Computed values

With r2SCAN+rVV10, we obtain for AlB5N5Sb [P-6m2] a theoretical band gap of 0.00 eV.
With r2SCAN+D3(BJ), we obtain for Se [R-3m] (at 2 GPa) a theoretical band gap of 0.00 eV. As measured, Se (trigonal) at ambient pressure has a band gap of 1.8 eV (300 K, direct).
With DFT (PBEsol), we obtain for Nd2FeNiO6 [P4/mmm] a theoretical band gap of 0.00 eV.
With r2SCAN meta-GGA, we obtain for Y3Ir [Cmcm] (pressure: 4 GPa) a theoretical band gap of 0.00 eV. As measured, Y3Ir (Pnma) at ambient pressure has a band gap of 0 eV (metallic, no gap).